Computed values

## TaNbPd3 in Cmcm
PET-OMAD-S (machine-learned potential) results
E_f: -0.34 eV/atom

## orthorhombic carbon subsulfide in Cmce, orthorhombic, at 0.5 GPa
HSE06+D3 results
longest S–X distance (X = first-shell neighbor): 1.542 angstrom
(V − V0)/V0: -7.646 %

## CdPd2Cu in Fm-3m, on the lattice of ZnPd2Cu
PBEsol+SOC results
density of states within about 0.2 eV of the Fermi energy: 0.199 states/eV per atom

## cubic MoTa in Fd-3m, cubic
SCAN results
density of states within about 0.2 eV of the Fermi energy: 0.696 states/eV per atom
⟨vF⟩: 6.944 10⁵ m/s

## fluorite-type strontium chloride, -2.4% biaxial strain in the (111) plane
HSE03 results
theoretical minimum vertical band gap: 6.571 eV
experimental value: unstrained SrCl2 (Fm-3m): band gap 7.5 eV

## tetragonal GaZn2PN4 in I-4, tetragonal, +3% biaxial strain in the (001) plane, other dimensions held
HSE results
average nearest-neighbor distance ⟨dNN⟩: 1.817 angstrom
min. Ga–1NN distance: 1.964 angstrom
longest Ga–X distance (X = first-shell neighbor): 1.964 angstrom

## C3H12GaN in R3m
r2SCAN+D3(BJ) results
E_f: -0.13 eV/atom

## orthorhombic Li2CsSb in Pmmn, orthorhombic
LDA (VWN) results
remark: doubtful
mh* (harmonic average over directions): 0.337 m0

## orthorhombic Ca3GeS4 in Pmm2, orthorhombic
GGA-PBEsol results
lowest ω_opt(Γ) (< 0 if imaginary): 68.62 1/cm

## cubic AlBa2AsO6 in Fm-3m, cubic
GGA-PBEsol results
remark: doubtful
mh* (harmonic average over directions): 0.992 m0

## rhombohedral Bi2Hf3 in R-3m, rhombohedral
HSE results
theoretical band gap: 0.00 eV

## Cu3Au-type Zn3Ti
PET-OMAD-S (machine-learned potential) results
V/N: 14.3 A^3/atom
experimental value: volume 15.20 Å³/atom (diffraction)

## tetragonal PtTa in P4/mmm, tetragonal
PET-OMAD-S (machine-learned potential) results
lowest ω_opt(Γ) (< 0 if imaginary): 112.6 1/cm

## Sc2S3 in C2/m
WC results
V/N: 20.7 A^3/atom

## rhombohedral BiMgCaI in R-3m, rhombohedral
HSE06+D3 results
lowest ω_opt(Γ) (< 0 if imaginary): 31.10 1/cm

## orthorhombic Ir2Nb3Ti3 in Pmm2, orthorhombic
GGA-PBEsol results
Debye characteristic temperature from elastic data: 373.5 K